Computed values

Crystal & Space group & System & Theory & Remark & Result & experiment \\
\hline
TeSO$_{6}$ & R-3 & pressurized to 3 GPa & PET-MAD-S 1.6 (machine-learned potential) & - & average volume per atom 9.3 Å^3/atom & - \\
hexagonal GdCl$_{3}$ & - & +1% strain applied along the [0001] axis & LDA & - & net spin moment 1.75 μB per atom & unstrained GdCl3 (P63/m): saturation moment per atom = 1.75 μB \\
TaRu$_{2}$ & Fd-3m & - & PBE & - & unit cell dimension a 7.200 Å; crystallographic density D$_{x}$ 13.63 g cm⁻³; mean NN distance 2.692 Å & - \\
w-BN & P6$_{3}$mc & +1% strain applied along the [0001] axis & non-SCC DFTB (tight binding) & - & average volume per atom 6.4 Å^3/atom & unstrained BN (F-43m): volume = 5.91 Å³/atom (diffraction) \\
SnZnSeTe & R3m & - & r2SCAN & - & calculated E$_{g}$ 0.49 eV & - \\
WMoS$_{4}$ & - & 2D sheet, in-plane strain: +0.75%, biaxial & Stillinger-Weber (force field) & without LO-TO splitting & highest optical phonon frequency at Γ 498 cm⁻¹ & - \\
PtNi$_{7}$Si$_{8}$ & Cm & pressurized to 7.5 GPa & PBE & - & mean density of states in a window of roughly ±0.4 eV centred on E$_{F}$ 0.282 states/eV per atom & - \\
SnWSe4 & P2/m & - & rVV10 & - & mean density of states in a window of roughly ±0.2 eV centred on E$_{F}$ 0.378 states/eV per atom & - \\
R8 Si & - & - & r2SCAN & doubtful & Debye temperature (elastic) 661.8 K & Si (diamond type, Fd-3m): Debye temperature = 625 K \\
L10 FePt & P4/mmm & +0.5% equibiaxial strain in (001) & PBEsol & - & min. optical phonon freq. at Γ (imag. as negative) 167.3 cm⁻¹ & - \\
RbAlO$_{2}$ & Fd-3m & +1.5% equibiaxial strain in (110) & LDA & doubtful & harmonic average of the effective mass of holes over crystal directions 1.438 m0 & - \\
YInAlN$_{3}$ & C2/m & - & PET-OMAD-S (machine-learned potential) & - & incompressibility 171 GPa & - \\
WZn3 & Pm-3m & - & PBEsol & - & mean density of states in a window of roughly ±0.2 eV centred on E$_{F}$ 0.230 states/eV per atom; mean magnitude of the group velocity on the Fermi surface 5.856 10⁵ m/s; G$_{Hill}$ 87.49 GPa; Young's modulus (Voigt–Reuss–Hill average) 223.8 GPa; stiffness matrix element C11 251.2 GPa; stiffness matrix element C12 128.0 GPa & - \\
LiOH & P4/nmm & +1% equibiaxial strain in (001) & PET-OMat-S+D3(BJ) (machine-learned potential) & - & elastic strain energy 0.523 meV per atom; mean biaxial stress (tension positive) 0.904 GPa & - \\
In$_{4}$P$_{3}$As & Pm & - & r2SCAN & - & G$_{Hill}$ 32.75 GPa; Young's modulus (Voigt–Reuss–Hill average) 84.21 GPa; Poisson's ratio ν$_{H}$ in the Hill approximation 0.286; H$_{V}$ (empirical estimate) 4.945 GPa; longitudinal sound velocity v$_{l}$ (polycrystalline) 4.704 km s⁻¹ & - \\
t-ZrO$_{2}$ & - & - & SevenNet-l3i5 (machine-learned potential) & - & min. optical phonon freq. at Γ (imag. as negative) 61.35 cm⁻¹ & - \\